compound  symmetry  functional  remark  top zone-centre optical mode [cm⁻¹]  experiment
In2ThBr6  C2/c, No. 15  r2SCAN+rVV10  without LO-TO splitting  188  -
InAlF4  C2/c, No. 15  r2SCAN  has imaginary modes; without LO-TO splitting  633  -
InPSe3S  P1, No. 1  r2SCAN+rVV10  without LO-TO splitting  517  -
Na2ZnB6O11  C2/c, No. 15  r2SCAN  without LO-TO splitting  1523  -
HgIr2S4  Fd-3m, No. 227  r2SCAN  without LO-TO splitting  418  -
Se2S  P1, No. 1  r2SCAN+rVV10  without LO-TO splitting  377  -
AgCu2SbSe4  I-42m  r2SCAN  without LO-TO splitting  216  -
V3CAs  Cmcm  r2SCAN  has imaginary modes; without LO-TO splitting  758  -
SrCa4Se5  C2/m, No. 12  r2SCAN+rVV10  without LO-TO splitting  230  -
Dy2CuB8O16  P2_1/c, No. 14  r2SCAN  without LO-TO splitting  1544  -
geikielite (MgTiO3)  R-3, No. 148  r2SCAN  without LO-TO splitting  717  highest zone-centre phonon = 714 cm⁻¹ (powder, 293 K, Raman spectroscopy)
Sc3SnO  P4/mbm  r2SCAN  without LO-TO splitting  406  -